Computed values

ZnCa4O5 (space group I4, #79) / SevenNet-l3i5+D3(BJ) (machine-learned potential) / bulk modulus: 111 GPa
Ca3CoMnO6 (space group R-3c), neutral O vacancy, 44-atom cell / HSE / calculated maximum bandgap in the neighbourhood of the Fermi energy: 1.890 eV / calculated electronic gap between occupied and empty levels: 1.890 eV / net spin magnetic moment per cell: 24 μ_B / maximum spin magnetic moment on a single atom: 3.223 μ_B [lab value: Ca3CoMnO6 (R-3c): band gap 1.73 eV (film, UV-visible absorption)]